evGW0@PBEsol predicts that dry ice (CO2) (at 3 GPa) has a calculated band gap of 11.06 eV.
WC gives LiTaO2 (space group P-6m2, no. 187) a calculated band gap of 0.00 eV.
rSCAN gives CrIr2 (space group I4/mmm, no. 139) a calculated band gap of 0.00 eV.
HSE06 predicts that Co2CuAl (space group P4/mmm) (remark: doubtful: it relaxed to a cell whose proportions differ from the given one's by over 8%) has a calculated band gap of 0.00 eV.
BEEF-vdW gives Pb4Hf3RuO12 (space group P4/mmm, no. 123) a calculated band gap of 0.00 eV.
When unstrained InSe (P63/mmc) is measured, the band gap is 1.34 eV (12 K, photoluminescence). DD-r2SCANH gives beta-InSe (space group P63/mmc, no. 194) (-1% uniaxial strain along [0001]) a calculated band gap of 1.46 eV.
SCAN predicts that In4Hf2GeO12 (space group P1, no. 1) (on the lattice of In4Hf2SnO12) has a calculated band gap of 2.59 eV.
HSE06 predicts that Pb2P2O7 (space group C2/m, no. 12) has a calculated band gap of 4.30 eV.